Simulation summary

- Ta2TiC3 [P-3m1]: PBE cell volume per atom 11 Å³ per atom
- LiZnN [F-43m]: PBEsol cell volume per atom 9 Å³ per atom; vs experiment: volume 9.67 Å³/atom (diffraction)
- antifluorite K2Te, -1% biaxial strain in the (001) plane: PBE+D3 cell volume per atom 45 Å³ per atom; vs experiment: unstrained K2Te (Fm-3m): volume 46.50 Å³/atom (diffraction)
- CaF2 [Fm-3m], at 10 GPa: PBEsol cell volume per atom 12 Å³ per atom; vs experiment: CaF2 (Fm-3m) at ambient pressure: volume 13.50 Å³/atom (100 K, diffraction)
- CuAu-ordered InGaSb2 [P-4m2]: PBEsol cell volume per atom 32 Å³ per atom
- TaZrHf2N4 [I-4m2]: r2SCAN cell volume per atom 11 Å³ per atom
- In3N2As [P3m1]: PBEsol cell volume per atom 19 Å³ per atom
- BN [Fmm2], +1.5% biaxial strain in the (010) plane: GFN1-xTB (tight binding) cell volume per atom 10 Å³ per atom; vs experiment: unstrained BN (F-43m): volume 5.91 Å³/atom (diffraction)
- C54-TiSi2: r2SCAN cell volume per atom 14 Å³ per atom; vs experiment: volume 14.14 Å³/atom (diffraction)
- Si2GeSn [P-4m2]: WC cell volume per atom 25 Å³ per atom
- BSb [F-43m]: r2SCAN cell volume per atom 18 Å³ per atom
- Nb2TaRu3 [P4/mmm]: r2SCAN cell volume per atom 16 Å³ per atom